Formula, Space group, System, Functional, Remark, Result, expt.
Ir2 V1 Zn1, No. 123, biaxially strained by +1% in the (001) plane, OFR2, -, volume per atom 13.7 Å3/atom, -
Zn2Si, P-3m1, on the lattice of Zn2Ga, PBEsol, -, density of electronic states g(E) within roughly 0.2 eV on either side of the Fermi level 0.321 states/eV per atom; mean magnitude of the group velocity on the Fermi surface 11.81 10⁵ m/s; direction-averaged ωp 10.55 eV; Drude plasma frequency for light polarized in the basal plane 11.05 eV; intraband plasma frequency ωp (E ∥ c) 9.458 eV; ⟨ρλ⟩ (orientational average) 6.476 10⁻¹⁶ Ω m², -
Al3 Ni6 Ta1 Ti2, No. 71, -, MS-B86bl, doubtful: it includes the strain energy of another functional's geometry, heat of formation -0.60 eV/atom, -
Ga3 N1 P2, No. 119, -, LDA, -, calculated smallest direct gap 0.214 eV, -
Sn1 Te4 Ti1, No. 10, pressurized to 1.5 GPa, HSE06+D3(BJ), -, density of electronic states g(E) within roughly 0.2 eV on either side of the Fermi level 0.279 states/eV per atom, -
cubic double perovskite Ba2ZnWO6, -, biaxially strained by +2.4% in the (110) plane, PET-OMAD-S (machine-learned potential), -, wavenumber of the lowest-lying optical phonon at the Brillouin zone centre (negative if imaginary) 86.91 cm^-1, -
Fe1 Pd1, No. 141, biaxially strained by +0.5% in the (001) plane, r2SCAN, -, wavenumber of the lowest-lying optical phonon at the Brillouin zone centre (negative if imaginary) -228.7 cm^-1, -
defect chalcopyrite MnGa2Se4, -, biaxially strained by -3.6% in the (001) plane, HSE06, -, calculated energy band gap 2.33 eV, "unstrained MnGa2Se4 (I-4): band gap = 2.5 eV (single crystal, 298 K, optical absorption edge)"
As1 In5 P4, No. 160, -, TASK, -, electron effective mass m* 0.09 m0, -
RhNiCu2, Fm-3m, -, HSE06, doubtful: it includes the strain energy of another functional's geometry, heat of formation 0.09 eV/atom, -
Al1 As2 Ga3 N2, No. 156, -, LDA, -, density of electronic states g(E) within roughly 0.2 eV on either side of the Fermi level 0.119 states/eV per atom, -
La1 P1 Se1 Sr1, No. 160, "ε_biax = +1.6% in the (0001) plane, all other strains zero", r2SCAN, -, average distance from each atom to its closest neighbor 3.070 angstrom; shortest Se–neighbor distance in the first coordination shell 3.177 angstrom; longest Se bond length in the first coordination shell 3.206 angstrom, -